First-principles data

rev-vdW-DF2 predicts that tetragonal RaCl2 in P4/nmm has a volume per atom of 31.7 A^3/atom.
Measurements on ScPd2Sn (Fm-3m) find a volume of 17.19 Å³/atom (diffraction). r²SCAN predicts that ScPd2Sn in P63/mmc (no spin) has a volume per atom of 18.5 A^3/atom.
r2SCAN+rVV10 predicts that orthorhombic AuTlS in Pnma has a volume per atom of 25.3 A^3/atom.
r2SCAN+U+rVV10 gives triclinic MnCuBr4 in P-1 a volume per atom of 24.5 A^3/atom.